First-principles data

## bcc V
SCAN results
V/N: 13.2 Å³ per atom
experimental value: volume = 13.83 Å³/atom (diffraction)